1. AlB5N6 (space group No. 38), at 1 GPa: PBE0@PBE computed direct gap E_g,dir 5.430 eV
2. Pb2Mn2Ca (space group No. 139), spins ferromagnetic: DFT (PBE) density of states within about 0.4 eV of the Fermi energy 0.770 states/eV per atom, DOS spin polarization near E_F -33.66 %, maximum site-projected spin moment 3.696 Bohr magnetons
3. CsCl-type RuTi, at 4.5 GPa: r2SCAN meta-GGA density of states within about 0.2 eV of the Fermi energy 0.227 states/eV per atom, Fermi-surface average of v_F 7.596 10⁵ m/s
4. CoRu (space group No. 166): DFT (PBEsol) (remark: not the ground state) formation enthalpy 0.19 eV atom⁻¹
5. Mg4TiN4 (space group P-43m), on the lattice of Mg4ZrN4: PET-MAD-S 1.6 (machine-learned potential) (remark: without LO-TO splitting) ω_max(Γ) 575 cm^-1
6. L12 CrPt3 (space group Pm-3m): DFT (PBEsol) volume per atom 14.4 Å^3/atom; vs lab value: volume 14.52 Å³/atom (diffraction)
7. tau-MnAl (space group P4/mmm): DFT (PBE) elastic stiffness c12 46.42 GPa, elastic stiffness c13 102.7 GPa, elastic stiffness c33 145.6 GPa, elastic stiffness c44 122.2 GPa, maximum site-projected spin moment 2.359 Bohr magnetons; vs lab value: MnAl (τ, P4/mmm): ordered moment 1.94 μB (for Mn)
8. CdI2, 2D sheet: PW91 ionisation energy 6.45 eV
9. TiZrO4 (space group No. 115), at 4 GPa: rigid-ion Morse (force field) volume per atom 10.9 Å^3/atom
10. 2H-WSe2 (space group P63/mmc), -3% uniaxial strain along [0001]: PBE+D3(BJ) (remark: without LO-TO splitting) ω_max(Γ) 308 cm^-1; vs lab value: unstrained WSe2 (P63/mmc): highest zone-centre phonon 310 cm⁻¹ (resonant Raman scattering)
11. AlInO3 (space group No. 194), at 1.5 GPa: rSCAN computed band gap 3.05 eV
12. ZrPCl (space group No. 156), +1.6% biaxial strain in the (0001) plane, other dimensions held: DFT-LDA strain energy 4.811 meV atom⁻¹, avg. in-plane stress (+ = tension) 2.120 GPa
13. TaCrTe4 (space group No. 10), spins ferromagnetic: HSE06 hybrid DFT net magnetization 0.48 μB/atom
14. NbBiLi2O6 (space group No. 146), -1% biaxial strain in the (10-10) plane: DFT (PBE) c-axis lattice parameter 14.03 angstrom, mass per unit volume 6.077 g/cm³, average distance from each atom to its closest neighbor 1.974 angstrom, shortest center-to-vertex distance in the Li coordination polyhedron 1.965 angstrom, d_max from Li to its first coordination shell 2.274 angstrom, lattice strain perpendicular to the (10-10) planes 0.646 %
15. BeCu4O6 (space group R-3m): DFT (PBE) (remark: doubtful) density of states within about 0.4 eV of the Fermi energy 0.468 states/eV per atom, maximum site-projected spin moment 0.503 Bohr magnetons
16. CoNi3V8 (space group Pm-3m): AM05 density of states within about 0.4 eV of the Fermi energy 1.732 states/eV per atom, DOS spin polarization near E_F 0.31 %, maximum site-projected spin moment 0.032 Bohr magnetons